When AlAsO4 (space group Cmmm) is calculated with PBEsol, the formation enthalpy is -2.05 eV/atom. Experiment gives AlAsO4 (P3121) a formation enthalpy of -1431.1 kJ/mol (298.15 K).
We ran SCAN on monoclinic SrCa4CdTe6 (space group C2/m) and found that its computed band-gap energy is 1.76 eV.
When monoclinic SbTe5 (space group P2/m) is calculated with HSE06, the computed band-gap energy is 0.00 eV.
We ran PBEsol on hexagonal WP (space group P-6m2) and found that its bulk resistivity at room temperature is 9.7 uOhm cm. In the lab, WP (orthorhombic MnP-type (B31), Pnma) shows a resistivity of 40 μΩ cm (single crystal, 295 K, four-probe resistivity).
We ran r²SCAN on orthorhombic AgAl3 (space group Pmmm) (constrained to the NiAl3 lattice) and found that its softest optical mode frequency at q = 0 (negative if unstable) is 149.3 1/cm.
We ran SG4 on monoclinic Cd2Si2PAs3 (space group C2) and found that its formation enthalpy is -0.09 eV/atom.
We ran PET-OMat-S (machine-learned potential) on TaWIr6 (space group P4/mmm) and found that its volume is 14.9 Å³ per atom.
We ran PET-OMAD-S (machine-learned potential) on trigonal CaAl2C2 (space group P-3m1) and found that its bulk modulus K is 125 GPa.
When tetragonal LiBaInSb2 (space group I-4m2) is calculated with r²SCAN, the computed band-gap energy is 0.37 eV.
We ran PET-MAD-S 1.6 (machine-learned potential) on Y4Sc2WO12 (space group P1) and found that its bulk modulus K is 150 GPa.
We ran r²SCAN on orthorhombic HfSi2GeO8 (space group Immm) and found that its m_e* is 0.39 mₑ.
When monoclinic CsRbK2Cl4 (space group P2/m) is calculated with PBEsol, the bulk modulus K is 17 GPa.